First-principles data

At the r2SCAN+rVV10 level, BaMg2Bi2 (space group P-3m1, No. 164) (-1.5% biaxial strain parallel to (0001)) shows a volume of 33 Å³ per atom. In the lab, unstrained BaMg2Bi2 (P-3m1) shows a volume of 33.63 Å³/atom (diffraction). At the PET-OMAD-S (machine-learned potential) level, RbKCl2 (space group P4/mmm, No. 123) (uniaxial strain ∥ [001]: -1.6%) shows a volume of 27 Å³ per atom.